Simulation summary

[PET-OMat-S (machine-learned potential)] W2TiSi2C5 (P3m1) (remark: without LO-TO splitting): top optical phonon = 759 cm⁻¹
[DFT (LDA)] Ni5Cu3In4 (P3m1), at p = 8 GPa: calculated band gap = 0.0 eV
[OFR2] ScTiPd6 (P4/mmm), (001) biaxial strain, ε = +2%: volume = 15 Å³ per atom
[r2SCAN+SOC] KSbF6 (Fm-3m): volume = 23 Å³ per atom
[hybrid DFT (HSE06)] KNbO3 (P4mm): volume = 13 Å³ per atom [lab value: volume 12.98 Å³/atom (diffraction)]
[DFT (r2SCAN)] ordered Al2Si1.5Ge0.5O7 (R-3m): mean electron mass = 0.50 electron masses
[PET-OMat-S (machine-learned potential)] Y5LiIn4 (P4/mmm): volume = 26 Å³ per atom
[DFT (r2SCAN)] Ba2CuWO6 (I4/mmm): density = 7.593 g/cm³, mean distance to the nearest neighbour = 2.108 Å, lattice constant a = 5.556 Å, lattice constant c = 8.756 Å, mean distance from the Ba site to its 7 nearest neighbours = 2.855 Å